DFT results

Zn4SeTe3 (Pmm2)
functional: PET-OMAD-S+D3(BJ) (machine-learned potential)
shear modulus (VRH average): 24.30 GPa
modulus of elasticity (Hill average): 63.88 GPa
Voigt-Reuss-Hill Poisson ratio ν_VRH: 0.314
polycrystalline longitudinal sound velocity: 3.909 km/s
shear sound speed (polycrystalline): 2.035 km/s
θD from the mean sound velocity: 230.1 K

Mg2Hg3Se5 (Imm2)
functional: SevenNet-l3i5 (machine-learned potential)
shear modulus (VRH average): 13.79 GPa
modulus of elasticity (Hill average): 37.26 GPa
Voigt-Reuss-Hill Poisson ratio ν_VRH: 0.351
polycrystalline longitudinal sound velocity: 3.191 km/s
shear sound speed (polycrystalline): 1.529 km/s
θD from the mean sound velocity: 165.8 K

cubic PbCsBr3 (Pm-3m, #221)
functional: PBEsol
shear modulus (VRH average): 8.73 GPa
modulus of elasticity (Hill average): 23.09 GPa
elastic modulus C11: 52.27 GPa
elastic modulus C12: 6.34 GPa
elastic modulus C44: 3.95 GPa
experimental value: C44 = 2.45 GPa (at 420 K, by inelastic neutron scattering, on a single crystal); PbCsBr3 (Pnma): Young's modulus = 15.8 GPa

cubic SnTe
functional: PBEsol
shear modulus (VRH average): 30.92 GPa
modulus of elasticity (Hill average): 76.21 GPa
elastic modulus C11: 137.2 GPa
elastic modulus C12: 2.61 GPa
elastic modulus C44: 17.26 GPa
Voigt-Reuss-Hill Poisson ratio ν_VRH: 0.232
experimental value: shear modulus = 20.8 GPa (isotropic average of measured elastic constants), Young's modulus = 51.2 GPa (ultrasonic pulse echo), C11 = 112.5 GPa (298 K), C12 = 2.1 GPa (cubic, 293 K), C44 = 11.33 GPa (rock salt, 300 K), Poisson's ratio = 0.3 (ultrasonic pulse echo)

Al2CoRu (P4/mmm, #123)
functional: MACE-MPA-0 (machine-learned potential)
shear modulus (VRH average): 116.0 GPa
modulus of elasticity (Hill average): 287.8 GPa
elastic modulus C11: 321.8 GPa
elastic modulus C12: 120.0 GPa
elastic modulus C13: 107.3 GPa
elastic modulus C33: 348.6 GPa

AlIn6P4As3 (R3m, #160)
functional: GFN1-xTB (tight binding)
shear modulus (VRH average): 19.52 GPa
modulus of elasticity (Hill average): 52.90 GPa
elastic modulus C11: 89.73 GPa
elastic modulus C12: 46.72 GPa
elastic modulus C13: 42.83 GPa
elastic modulus C33: 104.8 GPa

SnGeS2 (P4/mmm, #123)
functional: LDA
shear modulus (VRH average): 41.62 GPa
modulus of elasticity (Hill average): 103.3 GPa
elastic modulus C11: 118.5 GPa
elastic modulus C12: 69.61 GPa
elastic modulus C13: 10.26 GPa
elastic modulus C33: 181.4 GPa

In2GaS3 (P-3m1)
functional: PET-OMAD-S (machine-learned potential)
shear modulus (VRH average): 20.32 GPa
modulus of elasticity (Hill average): 54.02 GPa
elastic modulus C11: 90.48 GPa
elastic modulus C12: 44.78 GPa
elastic modulus C13: 41.51 GPa
elastic modulus C33: 55.41 GPa